Computed values

| Crystal | Space group | Case | Method | Remark | Result | expt. |
|---|---|---|---|---|---|---|
| PdGe (palladium monogermanide) | P213, #198 | at 15 GPa | r2SCAN meta-GGA | - | lattice constant a 4.861 Å; mass density 10.35 g/cm3; mean nearest-neighbour distance 2.584 Å; minimum first-shell distance around Pd 2.584 Å; longest Pd–neighbour distance in the first coordination sphere 3.003 Å; relative volume change -8.590 % | - |
| SrCa3Ag6Ge2 | R3m, #160 | - | DFT (PBEsol) | doubtful: it relaxed to a cell whose proportions differ from the given one's by over 8% | lowest optical phonon frequency at Γ (imaginary shown as negative) 52.71 cm⁻¹ | - |
| NbPdGe | P63/mmc, #194 | - | SevenNet-0 (machine-learned potential) | - | elastic stiffness coefficient c44 38.31 GPa; Poisson's ratio (Voigt–Reuss–Hill average) 0.396; longitudinal wave speed cL in a polycrystal 4.967 km s⁻¹; aggregate shear-wave velocity VS 2.059 km s⁻¹; Debye temperature from elastic constants 276.1 K | - |
| Hf2S | P63/mmc | - | r2SCAN meta-GGA | - | mass density 11.11 g/cm3; mean nearest-neighbour distance 2.627 Å; lattice constant a 3.381 Å; c 11.74 Å; average Hf-site bond length (3 nearest neighbors) 2.627 Å | density 11 g/cm³ (x-ray), a = 3.37, c = 11.79 Å (X-ray diffraction) |